According to LDA, orthorhombic PbMgSe2 in Pmn2_1 has a volumetric mass density of 6.76 g cm⁻³.
According to r2SCAN+rVV10, tetragonal ScOs2Si2 in I4/mmm has a net magnetization of 0.0 μB per atom.
At the HSE06, of the electrons alone, at long wavelengths level, LiBeSb in F-43m shows a birefringence magnitude of 0.000 and an optical refractive index of 3.350.
According to HSE06, orthorhombic Ba2HgAs2 in Cmc2_1 has a calculated band-gap energy of 0.6 eV.
At the PBEsol level, LuCu2Si2 in I4/mmm shows a phonon contribution to the resistivity at T = 300 K along the best-conducting axis of 9.22 μΩ cm, a ratio of the resistivity along the least conductive direction to that along the most conductive of 1.09 and an electrical resistivity of a square nanowire 8 nm wide at 300 K of 30.9 μΩ cm.
According to an optimally tuned hybrid with spin-orbit coupling, rhombohedral TlInS2 (thallium indium disulfide) in R-3m has a calculated band-gap energy of 1.3 eV. In the lab, TlInS2 (layered, C2/c) shows a band gap of 2.28 eV (fundamental absorption edge).
According to r2SCAN, calcium ferrite-type strontium scandate has a mean effective mass m* of the heavier charge carrier of 2.41 mₑ and an average effective mass m* of the heavier charge carrier relative to that of the lighter one of 2.66.
According to HSE06, Hg3SiS2F6 in P-3m1 has a calculated direct gap Eg^dir of 4.80 eV.